First-principles data

PBEsol run on Pt₃IrSi₂ [P-4m2, no. 115] finished: atomic volume = 15.0 Å^3/atom
HSE12 run on B2 CoHf finished: atomic volume = 16.6 Å^3/atom; vs experiment: volume = 15.84 Å³/atom (diffraction)
GAM run on BaMgPd₂Zn₂ [P-3m1, no. 164] finished: atomic volume = 23.1 Å^3/atom
SevenNet-0 (machine-learned potential) run on MnHgCl₂ [C2/m, no. 12] (remark: doubtful: it relaxed to a cell whose proportions differ from the given one's by over 8%) finished: atomic volume = 31.0 Å^3/atom